Calculated properties

| formula | symmetry | system | lab value | method | remark | result |
|---|---|---|---|---|---|---|
| V$_4$NbTi | F$\bar{4}$3m | - | - | vdW-DF3-opt2 | - | mean atomic volume 14.7 Å³ per atom |
| NaGeAs | P3m1 | - | - | PET-OMat-S (machine-learned potential) | - | min. optical phonon freq. at Γ (imag. as negative) 81.65 1/cm |
| Zr$_2$HfS$_3$Se$_3$ | P3m1 | - | - | r²SCAN+D3(BJ) | without LO-TO splitting | top zone-centre optical mode 331 1/cm |
| ZrAs$_2$O$_6$F$_2$ | P$\bar{3}$m1 | pressurized to 2 GPa | - | rVV10 | doubtful: it relaxed to a cell whose proportions differ from the given one's by over 8%; without LO-TO splitting | top zone-centre optical mode 954 1/cm |
| Zn3In2O6 | R3m | - | Zn3In2O6 (lamellar, wurtzite-type ZnO slabs interspersed with InO3 lamella, R-3m): band gap 2.6 eV | DD-r²SCANH | - | computed E$_{gap}$ 3.04 eV |
| InAl3P3As | Pmm2 | - | - | r²SCAN | - | calculated density 3.381 g/cm3; mean nearest-neighbour (NN) spacing 2.413 angstrom; a 3.980 angstrom; lattice parameter b 3.981 angstrom; lattice constant c 11.27 angstrom; average of the 4 shortest interatomic distances from the In site 2.532 angstrom |
| Rb$_2$SeCl$_4$I$_2$ | I4/m | - | - | B3LYP | - | computed lowest direct band-gap energy E$_{dir}$ 2.999 eV |
| ZnCdSe$_2$ | P$\bar{4}$m2 | -1% isotropic strain within the (001) plane | - | r²SCAN | - | mean atomic volume 25.5 Å³ per atom |
| AgRh$_2$MgB | P4/mmm | - | - | SCAN | - | formation energy from the elements -0.28 eV per atom |
| CdMg3S2Te2 | Pm | - | - | r²SCAN | without LO-TO splitting | top zone-centre optical mode 349 1/cm |
| SnAu$_2$Ba$_2$ | Immm | -1.5% isotropic strain within the (100) plane | - | r²SCAN | - | a 4.908 angstrom; lattice parameter b 6.474 angstrom; lattice constant c 9.457 angstrom; calculated density 8.702 g/cm3; mean nearest-neighbour (NN) spacing 3.086 angstrom; minimum distance from Ba to its nearest neighbors 3.329 angstrom |
| Ga$_2$InAg$_3$Pd$_3$Pt$_3$ | Cmm2 | - | - | PET-MAD-S 1.6 (machine-learned potential) | - | VRH shear modulus G 45.21 GPa; Young's modulus (Voigt–Reuss–Hill average) 122.0 GPa; highest Γ-point phonon frequency of the simulation cell 207.0 1/cm; mixing enthalpy with respect to P4mm PtPdAgGa and P4mm PtPdAgIn 19.32 meV atom⁻¹; VRH Poisson's ratio 0.348; v$_L$ (polycrystal) 3.880 km/s |
| Sb$_3$O$_4$Br | P4/mmm | - | - | mTASK | - | lowest photon energy hν with α ≥ 10 μm⁻¹ 3.647 eV; reflectivity at 589 nm 17.87 %; optical constant n at 589 nm 2.464; optical extinction coefficient at a wavelength of 589 nm 0.000; optical constant n at 193 nm 2.495; optical extinction coefficient at a wavelength of 193 nm 1.449 |
| RuCuNiPt | Pmmm | - | - | PET-OMat-S (machine-learned potential) | doubtful: the cell and its end members may not have kept one structure | mixing enthalpy with respect to P4/mmm PtNiCu$_2$ and P4/mmm PtNiRu$_2$ 120.2 meV atom⁻¹ |
| monoclinic copper germanium sulphide | - | +0.5% isotropic strain within the (010) plane | - | r²SCAN | - | min. optical phonon freq. at Γ (imag. as negative) 67.92 1/cm |
| CaZn4 | I4/mmm | - | - | PBEsol | - | mean atomic volume 18.1 Å³ per atom |
| AuRb$_3$KICl$_2$ | Pm | - | - | PBEsol | - | static ε$_r$ 6.0 |
| ZnBaOPo | P6$_3$mc | - | - | r²SCAN+rVV10 | - | conduction-band effective mass 0.13 m₀ |
| Si2N2O | Cmc21 | -1.5% uniaxial strain along [001] | unstrained Si2N2O (Cmc21): volume 11.70 Å³/atom (diffraction) | PBEsol | - | mean atomic volume 11.9 Å³ per atom |
| silicon monophosphide (SiP) | R3m | - | - | LDA | - | relative total energy (R$\bar{3}$m phase taken as zero) -1.52 meV atom⁻¹ |
| Ga$_2$InAl$_2$As$_5$ | Cm | - | - | HSE06 | - | hole effective mass (harmonic mean over directions) 0.207 m₀; mixing enthalpy with respect to Imm2 Al$_3$Ga$_2$As$_5$ and Imm2 In$_3$Ga$_2$As$_5$ 4.267 meV atom⁻¹ |
| Cd$_3$MgS$_2$Se$_2$ | R3m | +1% isotropic strain within the (0001) plane | - | HSE06 | - | computed E$_{gap}$ 1.00 eV |
| CuAlCo | I4mm | - | - | MACE-MPA-0 (machine-learned potential) | - | mean atomic volume 11.8 Å³ per atom |
| SiSn | I2$_1$2$_1$2$_1$ | - | - | PBEsol | - | VRH shear modulus G 36.92 GPa; Young's modulus (Voigt–Reuss–Hill average) 92.43 GPa; VRH Poisson's ratio 0.252; Vickers hardness H$_V$ from an empirical formula 5.576 GPa; v$_L$ (polycrystal) 4.927 km/s |
| InTi$_2$ | Cmcm | - | - | HISS+SOC | - | computed E$_{gap}$ 0.00 eV |
| MoHfGe | Pnma | -0.5% isotropic strain within the (010) plane | - | HSE06 | - | mean atomic volume 16.9 Å³ per atom |
| Cu$_5$Rh | P4/mmm | - | - | r²SCAN | - | min. optical phonon freq. at Γ (imag. as negative) 89.70 1/cm |
| GaZn$_2$Nb | P4/mmm | uniaxially strained by -2.25% along [100], zero transverse strain | - | r²SCAN | - | mean nearest-neighbour (NN) spacing 2.712 angstrom; minimum distance from Ga to its nearest neighbors 2.712 angstrom; distance from Ga to its farthest first-shell neighbor 2.779 angstrom |
| AsNS$_2$F$_6$ | C2/m | pressurized to 1.5 GPa | - | rVV10 | - | min. optical phonon freq. at Γ (imag. as negative) 63.20 1/cm |
| AlTi$_2$SiGe | Imm2 | - | - | PET-OMat-S (machine-learned potential) | without LO-TO splitting | top zone-centre optical mode 432 1/cm |
| Lu$_2$CdSiO$_6$ | R$\bar{3}$ | - | - | SevenNet-l3i5 (machine-learned potential) | - | formation energy from the elements -2.74 eV per atom |
| Ag$_2$Sc$_3$Cd | P4/mmm | - | - | LDA (VWN) | - | mean density of states in a window of roughly ±0.2 eV centred on E$_F$ 0.951 states/eV per atom |